HSE03 gives Ta2MoO6 (P-31m) a theoretical energy band gap of 0.0 eV.

SOGGA gives AlV2 (I4/mcm) a theoretical energy band gap of 0.0 eV.

HSE06 predicts that NiSeO3 (Pnma) ((001) biaxial strain, ε∥ = -4.5%, ε⊥ = 0) (remark: not the ground state) has a net magnetic moment μ of 0.4 μB/atom.

HSE06+D3(BJ) predicts that H3S2 (P1) has an average volume per atom of 15 A^3/atom.

PBEsol gives Sr3Ga3Si2SbO14 (P321) (on the lattice of Ba3Ga3Si2SbO14) a 50th-percentile optical transition energy of 9.598 eV.

LDA predicts that BiInCs2I6 (Fm-3m) (-1.5% (111) biaxial strain) has an energy difference ΔE with respect to the unstrained lattice of 1.091 meV per atom and a mean in-plane normal stress in the tension-positive convention of -0.288 GPa.

rev-vdW-DF2 predicts that Cu2RuO5 (I4mm) (-0.8% (001) biaxial strain) has an average volume per atom of 17 A^3/atom.

r2SCAN+rVV10 gives Co2Y2Mg3 (Cmmm) a DOS within ~0.2 eV of EF of 0.662 states/eV per atom.

r2SCAN+D3(BJ) gives C4H4O2 (P-1) (P = 2 GPa) an average volume per atom of 9 A^3/atom. Experiment gives C4H4O2 (P-1) at ambient pressure a volume of 10.54 Å³/atom (154 K, diffraction).

PET-MAD-S 1.6 (machine-learned potential) gives ZnAu6La2 (P-3m1) (remark: without LO-TO splitting) a maximum zone-center phonon frequency (no LO-TO splitting) of 186 1/cm.

r²SCAN predicts that Pb2GeS3 (Amm2) (same cell size and shape as Pb2SnS3) (remark: doubtful) has a harmonic average of the effective mass of holes over crystal directions of 0.522 m_e.

r2SCAN+rVV10 predicts that Cu2Ta3 (I4/mmm) has a DOS within ~0.2 eV of EF of 0.520 states/eV per atom.

PBEsol predicts that ZrAl2PbO6 (Amm2) has a polycrystalline transverse sound velocity of 3.418 km s⁻¹ and a θD from the mean sound velocity of 507.4 K.

MS-PBEl predicts that TiIrCoCu (F-43m) (remark: doubtful) has a degree of spin polarisation around EF of -73.90 %.

rVV10 predicts that C10H10Cl2HgN6O2 (P-1) (P = 6 GPa) has an electron effective mass m* of 4.05 m_e.

PET-MAD-S 1.6 (machine-learned potential) gives YLa2SbAs (Pmc21) an E_f of -1.3 eV/atom.

r²SCAN predicts that HgK2SiTe4 (I-42m) (uniaxial strain ε = -0.75% along [001]) has an energy difference ΔE with respect to the unstrained lattice of 0.316 meV per atom and a uniaxial stress σ (positive in tension) of -0.389 GPa.

PBEsol predicts that HfTi3Si2C6 (P3m1) (+1.6% uniaxial strain along [11-20]) has an average volume per atom of 13 A^3/atom.

PBEsol predicts that Mg4TiAg5 (P4/mmm) has an E_f of -0.2 eV/atom.

HSE06 gives TiSc3O (Pm-3m) (remark: not the ground state) a theoretical energy band gap of 0.0 eV.

r2SCAN+SOC gives Mg4La2PtLi (Amm2) an average volume per atom of 25 A^3/atom.

HSE06 predicts that KRbTe5 (Cm) (remark: doubtful: it includes the strain energy of another functional's geometry) has an E_f of -0.6 eV/atom.

r2SCAN+rVV10 predicts that MoV2S2Se4 (P3m1) has an E_onset (α = 10 μm⁻¹) of 1.208 eV, a reflectivity at 589 nm of 36.76 %, an optical constant n at 589 nm of 3.736, an optical constant k at λ = 589 nm of 1.096, an optical constant n at 193 nm of 1.339 and an optical constant k at λ = 193 nm of 1.879.

PBEsol predicts that ludlamite H8Fe3P2O12 has a maximum local spin moment of 3.459 μB. Experimentally, it has an ordered moment of 4.6 μB (for Fe, neutron diffraction).

SCAN predicts that Rh6CrLu (P4/mmm) has a DOS within ~0.2 eV of EF of 0.737 states/eV per atom.

CHGNet 0.3.0 (machine-learned potential) gives PtNi (Amm2) (uniaxial strain ε = +0.5% along [001]) an average volume per atom of 13 A^3/atom.

r²SCAN gives orthorhombic PbCsBr3 an average volume per atom of 38 A^3/atom. Experiment gives PbCsBr3 (Pnma) a volume of 39.83 Å³/atom (diffraction).

LDA gives Mo (Im-3m) (-0.75% biaxial strain in the (111) plane) a DOS within ~0.2 eV of EF of 0.629 states/eV per atom and an average electron speed at the Fermi level of 7.902 10⁵ m/s.

LDA predicts that AgVHf (P4/nmm) has a DOS within ~0.2 eV of EF of 1.022 states/eV per atom.

PET-OMat-S (machine-learned potential) predicts that AsS2 (Pa-3) (remark: doubtful: it includes the strain energy of another functional's geometry) has an E − E(C2/m) of 280.2 meV per atom.

PET-MAD-S 1.6+D3(BJ) (machine-learned potential) predicts that C8H16N2O8S2 (P-1) (at 3 GPa) has an average volume per atom of 8 A^3/atom. When C8H16N2O8S2 (P-1) at ambient pressure is measured, the volume is 9.32 Å³/atom (295 K, diffraction).

SCAN predicts that Cd2Au2ScY (P4/mmm) (-3% (110) biaxial strain) has a DOS within ~0.2 eV of EF of 0.425 states/eV per atom.